{"compound": "PaN2", "space_group": "P1, triclinic", "method": "r²SCAN", "calculated least direct gap [eV]": 1.00}
{"compound": "Mn4As2Te", "space_group": "I-4m2, tetragonal", "method": "HSE", "calculated least direct gap [eV]": 1.03}
{"compound": "Mn(HF2)2", "space_group": "I4/mcm, tetragonal", "method": "r²SCAN+U+rVV10", "calculated least direct gap [eV]": 5.45}
{"compound": "La(CN2)F", "space_group": "P21/m", "method": "r²SCAN+rVV10", "calculated least direct gap [eV]": 3.64}
{"compound": "Ac4BiO4Br", "space_group": "C2/m, monoclinic", "method": "r²SCANh", "calculated least direct gap [eV]": 0.87, "density [g/cm³]": 8.42}
{"compound": "MgTe", "space_group": "Fm-3m, cubic", "method": "HSE", "calculated least direct gap [eV]": 3.08, "density [g/cm³]": 4.83, "energy above competing phases [meV/atom]": 70, "experimental value": "MgTe (F-43m): band gap = 3.6 eV; MgTe (wurtzite, P63mc): density = 3.85 g/cm³"}
{"compound": "Ba3In2O5Cl2", "space_group": "I4/mmm, tetragonal", "method": "HSE", "calculated least direct gap [eV]": 3.97}
{"compound": "MgAgP", "space_group": "Fddd, orthorhombic", "method": "r²SCAN+rVV10", "calculated least direct gap [eV]": 1.04}